Simulation summary

Task: estimate the GGA-PBEsol result for Se substituting for Te in Mg3Ag2Te4 in P-43m (1 in 16).
Answer: lattice constant a 6.449 Å, mean distance from the doped site to its 5 nearest neighbours 2.649 Å and change in volume per atom -1.359 %

Task: estimate the PW91 result for InGa2Al3P6 in Cm (remark: doubtful).
Answer: mean electron mass 0.36 electron masses

Task: estimate the DFT-LDA result for the (10-10) face of NiAs-type SnCu (film thickness 7.1 Å).
Answer: surface energy 1.08 J/m²

Task: estimate the GGA-PBEsol result for an Au substitutional on Co in La₂FeCoSi₂ in P-4m2 (site fraction 1/4) (remark: doubtful: the average over energy may be far from the value at the Fermi level itself, and can even change the other way).
Answer: density of states within about 0.4 eV of the Fermi level 0.650 states/eV per atom

Task: estimate the GGA-PBE result for wurtzite InSb in P63mc.
Answer: lattice constant a 4.681 Å, lattice constant c 7.699 Å, density 5.378 g/cm³, mean distance to the nearest neighbour 2.871 Å and shortest distance between two atoms 2.871 Å
When InSb (P63mc) is measured, a = 4.571, c = 7.522 Å (nanostructure, X-ray diffraction). When InSb (zincblende, F-43m) is measured, the density is 5780 kg/m³ (298 K).

Q: What does r²SCAN+rVV10 give for CrAlO₂Cl₂ in Pmm2?
A: The largest spin moment on one atom is 2.898 μB.

Task: estimate the rev-vdW-DF2 result for a neutral S-on-Se antisite in In₂SeS in R3m (relative to the pure elements, supercell of 28 atoms).
Answer: defect formation energy -0.28 eV

Q: What does DFT-LDA give for the (1 1 0) face of Fe₂CoNiB₂ in Fmm2 (film thickness 3.5 Å)?
A: The work function is 4.91 eV.

Task: estimate the DFT-LDA result for a neutral In-on-Sc antisite (site 1 of 2) in Sc2In3Al3N8 in Cmm2 (32-atom cell, from the pure elements) (remark: doubtful: it includes the strain energy of another functional's geometry).
Answer: defect formation energy 3.17 eV

Q: What does PW91 give for the (0 0 1) face of ramsdellite manganese dioxide in Pnma (film thickness 4.6 Å) (remark: not the ground state; doubtful: it includes the strain energy of another functional's geometry)?
A: The surface energy is 0.73 J/m².

Q: What does RPBE give for the (110) surface of W in Im-3m (8.9 Å film) (remark: doubtful: it includes the strain energy of another functional's geometry)?
A: The surface energy is 3.04 J/m².
In experiments on W (bcc, Im-3m), the mean surface energy is 2.8 J/m².

Q: What does HSEsol give for the (110) surface of zinc-blende SiGe in F-43m (5.9 Å film, hydrogen-capped)?
A: The calculated band gap is 2.15 eV.
Measurements on Si0.5Ge0.5 (alloy, amorphous) find an optical gap of 1.45 eV (film, hydrogenated a-Si,Ge:H, about 50 at.% Ge, glow discharge, Tauc plot).

Q: What does SCAN give for a neutral W vacancy (next to 4 Nb and 4 W) in NbW4 in I4/mmm (25-atom cell)?
A: The density of states within about 0.4 eV of the Fermi level is 0.508 states/eV per atom.

Q: What does GGA-PBE give for the (0 0 1) face of fcc gold (film thickness 10.2 Å)?
A: The work function is 5.14 eV.
In the lab, it shows a work function of 5.47 eV (fcc, single crystal, (001) face).

Task: estimate the GGA-PBEsol result for Ag₆InSn in P4/mmm (remark: doubtful: the k-mesh, or the interpolation on it, may be too coarse).
Answer: lattice constant a 4.147 Å and lattice constant c 8.361 Å

Task: estimate the GGA-PBE result for a neutral vacancy on the Mo sublattice (site 1 of 3) in WMo₃S₆Se₂ in P3m1 (36 atoms/cell) (remark: doubtful: the moment doesn't fit the electron count, so bands are partly filled on this k-mesh).
Answer: calculated gap between filled and empty levels 0.000 eV